Pd3Au3Sn2 [R-3m]
functional: PBEsol
volume per atom: 17.1 Å3/atom

TiSi3C4 [P3m1]
functional: MACE-MPA-0 (machine-learned potential)
volume per atom: 11.3 Å3/atom

PdPb2 [I4/mcm]
functional: MACE-MPA-0 (machine-learned potential)
volume per atom: 24.3 Å3/atom
experiment: volume 22.95 Å³/atom (diffraction)

Be3Cu [C2/m], -3% biaxial strain in the (010) plane
functional: LDA
volume per atom: 8.3 Å3/atom

B1 CaSe
functional: PBEsol
volume per atom: 25.2 Å3/atom

Ba2ZrTiSe6 [P-3m1]
functional: SevenNet-0 (machine-learned potential)
volume per atom: 28.3 Å3/atom

Sc2InAlO6 [R3], -2% biaxial strain in the (0001) plane
functional: MACE-MPA-0 (machine-learned potential)
volume per atom: 11.1 Å3/atom

MgZnSiO4 [Imma], +0.8% biaxial strain in the (001) plane
functional: PBEsol
volume per atom: 9.9 Å3/atom

Pd2GeSi [Pmn21]
functional: PBE
volume per atom: 15.8 Å3/atom

NbWMo2S8 [P3m1], -1% biaxial strain in the (0001) plane
functional: GFN1-xTB (tight binding)
volume per atom: 16.9 Å3/atom

RbO4Cl [F-43m]
functional: r2SCAN
volume per atom: 18.4 Å3/atom
experiment: volume 18.65 Å³/atom (diffraction)

MoRu [P-6m2], at 7.5 GPa
functional: rev-vdW-DF2
volume per atom: 14.4 Å3/atom

In2BSb3 [Imm2], +2.4% uniaxial strain along [001]
functional: PBE+D3(BJ)
volume per atom: 28.7 Å3/atom

γ-TiCu [P4/nmm], at 6 GPa
functional: PBE
volume per atom: 13.9 Å3/atom
experiment: TiCu (P4/nmm) at ambient pressure: volume 14.22 Å³/atom (diffraction)

MgBeSe2 [P63mc]
functional: PET-MAD-S 1.6 (machine-learned potential)
volume per atom: 21.6 Å3/atom

rock-salt HfN [Fm-3m]
functional: MACE-MPA-0 (machine-learned potential)
volume per atom: 11.6 Å3/atom
experiment: volume 11.53 Å³/atom (diffraction)